First-principles data

MgAl [R3̄m] by r²SCAN (remark: without LO-TO splitting) -> ω_max(Γ) 315 cm⁻¹
AlN, [112̄0] axis strained uniaxially by +2% by r²SCAN (remark: without LO-TO splitting) -> ω_max(Γ) 737 cm⁻¹ [expt.: AlN (F-43m): highest zone-centre phonon 646 cm⁻¹ (film, infrared spectroscopic ellipsometry)]
ZnSiN2 [R3m], +1.5% biaxial strain in the (0001) plane, other dimensions held by PBE (remark: without LO-TO splitting) -> ω_max(Γ) 963 cm⁻¹
HfZrO₄, sheet, uniaxially strained in-plane by +2%, normal to a shortest lattice vector, remaining dimensions unchanged by PET-MAD-S 1.6 (machine-learned potential) (remark: without LO-TO splitting) -> ω_max(Γ) 643 cm⁻¹
HgZnSeTe [Pmm2] by Stillinger-Weber (force field) (remark: without LO-TO splitting) -> ω_max(Γ) 302 cm⁻¹
Zn₃SSe₂ [P3m1], +1% uniaxial deformation along [11̄00], cell otherwise fixed by PBEsol (remark: without LO-TO splitting) -> ω_max(Γ) 305 cm⁻¹
rutile SnO2 [P42/mnm], +1.2% biaxial strain in the (110) plane by SevenNet-l3i5 (machine-learned potential) (remark: without LO-TO splitting) -> ω_max(Γ) 705 cm⁻¹ [expt.: unstrained SnO2 (rutile, P42/mnm): highest zone-centre phonon 782 cm⁻¹ (single crystal, B2g, Raman active)]
trigonal BaSi₂ [P3̄m1], ε_biax = -1.5% in the (0001) plane by PBE (remark: without LO-TO splitting) -> ω_max(Γ) 415 cm⁻¹ [expt.: BaSi2 (orthorhombic, Pnma): highest zone-centre phonon 486 cm⁻¹ (film, Raman microscopy)]
Mg₂CuZnO₄ [Amm2] by MACE-MPA-0 (machine-learned potential) (remark: without LO-TO splitting) -> ω_max(Γ) 551 cm⁻¹
KTlI₂ [P3̄m1] by MACE-MPA-0 (machine-learned potential) (remark: without LO-TO splitting) -> ω_max(Γ) 101 cm⁻¹
In [P6₃/mmc] by r²SCAN (remark: without LO-TO splitting) -> ω_max(Γ) 107 cm⁻¹
TiCoCuAl [Pmmm] by revPBE (remark: without LO-TO splitting) -> ω_max(Γ) 340 cm⁻¹
NiCl₂, sheet, lattice fixed to that of ZnCl₂ by MACE-MPA-0+D3(BJ) (machine-learned potential) (remark: without LO-TO splitting) -> ω_max(Γ) 256 cm⁻¹
Ag7Mg [P-6m2] by PET-OMat-S (machine-learned potential) (remark: without LO-TO splitting) -> ω_max(Γ) 208 cm⁻¹
SnBiSbSe₄, sheet by PET-MAD-S 1.6 (machine-learned potential) (remark: without LO-TO splitting) -> ω_max(Γ) 191 cm⁻¹
WMoS₂Te₂ [P6̄m2], [11̄00] axis strained uniaxially by -4.5% by rev-vdW-DF2 (remark: without LO-TO splitting) -> ω_max(Γ) 405 cm⁻¹